Calculated properties

Rb2PdP2 (space group Cmcm) was studied in DFT (PBE), where its volume equals 30 Å³ per atom.
AuTlSe2 (space group P4/mbm, No. 127) was studied in r²SCAN+rVV10, where its volume equals 27 Å³ per atom.
Within DFT (PBE), NdSBr (space group P21/c) is found to have a volume of 29 Å³ per atom. As measured, it has a volume of 27.81 Å³/atom (diffraction).
Mo3W3K2Se6 (space group Pm, No. 6) was studied in r2SCAN meta-GGA, where its volume equals 24 Å³ per atom.